Simulation summary

formula; space group; case; theory; remark; result; experimental value
AlGaZnO4; R3m, #160; -; GGA-PBE; -; average volume per atom 10.7 A^3/atom; -
Sn2PtSe6; P-3m1, #164; -2.4% uniaxial strain along [11-20]; PET-MAD-S 1.6+D3(BJ) (machine-learned potential); -; average volume per atom 24.1 A^3/atom; -
HfCl4; P2/c; +2% uniaxial strain along [100]; PET-MAD-S 1.6+D3(BJ) (machine-learned potential); -; average volume per atom 27.5 A^3/atom; unstrained HfCl4 (P2/c): volume = 27.35 Å³/atom (diffraction)
InGaAl2O6; R3, #146; +0.8% biaxial strain in the (0001) plane; HSE06@PBE; -; calculated direct band gap 4.406 eV; -
Ca4MoCr3O12; P1, #1; -; PBE+U; -; net magnetic moment μ 0.10 μB/atom; -
zinc-blende AlAs; -; -; GGA-PBE; without LO-TO splitting; maximum zone-center phonon frequency (no LO-TO splitting) 346 cm-1; highest zone-centre phonon = 363 cm⁻¹ (zinc blende, Raman)
InAlSb2; Pmn2_1, #31; -1.5% biaxial strain in the (100) plane; GGA-PBEsol; -; "unit-cell parameter a 4.526 Å; b-axis length 7.616 Å; unit cell dimension c 7.240 Å; density 5.127 g/cm^3; mean nearest-neighbour (NN) spacing 2.681 Å; d_min(In–first shell) 2.783 Å"; -
In4Ga3AlN8; P3m1; -0.5% biaxial strain in the (11-20) plane; r²SCAN; -; calculated direct band gap 0.305 eV; -
Ga3P2Sb; P3m1, #156; -3% biaxial strain in the (0001) plane, other dimensions held; GGA-PBEsol; -; "density of states within about 0.2 eV of the Fermi energy 0.096 states/eV per atom; E_strain 24.21 meV/atom; mean in-plane stress σ∥ (positive = tensile) -5.763 GPa"; -
Sr2Co2Ge; Fdd2; -; GGA-PBE; -; max. atomic spin moment ms 0.820 Bohr magnetons; -
BaSrGa8; C2/m; -; RPBE; -; density of states within about 0.2 eV of the Fermi energy 0.270 states/eV per atom; -
HfWAlC; P-6m2; at 4 GPa; GGA-PBE; -; density of states within about 0.2 eV of the Fermi energy 0.530 states/eV per atom; -
Zn4SeTe3; R3m, #160; -1.5% uniaxial strain along [0001]; PBEsol+D3; -; calculated bandgap 0.78 eV; -
WMo3S6Se2; P3m1, #156; +3% biaxial strain in the (0001) plane; r2SCAN+rVV10; doubtful: the smearing may have much effect on the result; calculated bandgap 0.00 eV; -
fluorite SiO2; -; -; non-SCC DFTB (tight binding); -; energy relative to the P43212 phase 1594 meV/atom; -
RuNiGe2; P2_1, #4; -1.6% biaxial strain in the (010) plane; GGA-PBEsol; doubtful; density of states within about 0.2 eV of the Fermi energy 0.179 states/eV per atom; -
CsRb3H4; Pm-3m; +0.75% uniaxial strain along [110]; GGA-PBE; -; average volume per atom 29.1 A^3/atom; -
W4Mo3; C2/m, #12; -; GGA-PBEsol; -; average volume per atom 15.6 A^3/atom; -
NbW2MoSi8; Cmmm; +1.5% biaxial strain in the (100) plane; GGA-PBEsol; -; "E_strain 9.944 meV/atom; mean in-plane stress σ∥ (positive = tensile) 7.730 GPa"; -
Sc2InN3; P-3m1, #164; at 3 GPa; PET-OMat-S (machine-learned potential); -; average volume per atom 11.8 A^3/atom; -
Co2GeSi2; I4/mmm, #139; -; MACE-MPA-0 (machine-learned potential); -; "VRH shear modulus G 35.57 GPa; Young's modulus E in the Hill approximation 97.32 GPa; c11 158.8 GPa; c12 113.8 GPa; c13 90.35 GPa; c33 199.3 GPa"; -
SnGeSi2O8; P321, #150; P321 order with 0% unlike pairs; GGA-PBEsol; -; calculated bandgap 2.44 eV; -
PtPdCo2; C2/m, #12; -; EAM (force field); -; average volume per atom 13.0 A^3/atom; -
B2NP; P-6m2, #187; at 3 GPa; GFN1-xTB (tight binding); doubtful; directionally averaged hole effective mass (harmonic mean) 0.206 mₑ; -